Computed values

With GGA-PBE, we obtain for LaBiAl2O6 (I-42m) (+0.75% biaxial strain in the (001) plane) a computed band gap Eg of 2.53 eV.

With GGA-PBE, we obtain for antiperovskite Gd3AlC (+0.5% biaxial strain in the (001) plane) a computed band gap Eg of 0.00 eV.

Calculations on trigonal As1 In2 Sb1 (P3m1, #156) (+3% uniaxial strain along [0001], other dimensions held) with GGA-PBE yield a computed band gap Eg of 0.00 eV. Experimentally, InAs0.50Sb0.50 (alloy, zinc blende, F-43m) has a band gap of 0.11 eV (film, 5 K, magneto-infrared transmission).

Calculations on monoclinic Bi1 Sb3 Se2 Te4 (Cm, #8) with HSE (remark: doubtful: the gap is so narrow that the bands may be crossed or inverted) yield a computed band gap Eg of 0.09 eV.

Calculations on orthorhombic Al3 O4 (Imma, #74) (at 6 GPa) with optB86b-vdW yield a computed band gap Eg of 0.00 eV.

With GW (G₀W₀@PBE), we obtain for hexagonal thallium monoiodide (P63/mmc, #194) a computed band gap Eg of 4.04 eV. Experiment gives TlI (Cmcm) a band gap of 2.87 eV (single crystal, 2 K, polarised reflectance).

Calculations on beta-anhydrous magnesium chloride (P-3m1, #164) (+1.5% biaxial strain in the (0001) plane) with DFT-LDA yield a computed band gap Eg of 5.11 eV. Experiment gives unstrained MgCl2 (R-3m) a band gap of 9.2 eV.

Calculations on hexagonal mercury(II) sulfide (P63mc, #186) with HSE yield a computed band gap Eg of 0.47 eV. When HgS (P3221) is measured, the band gap is 2.0 eV.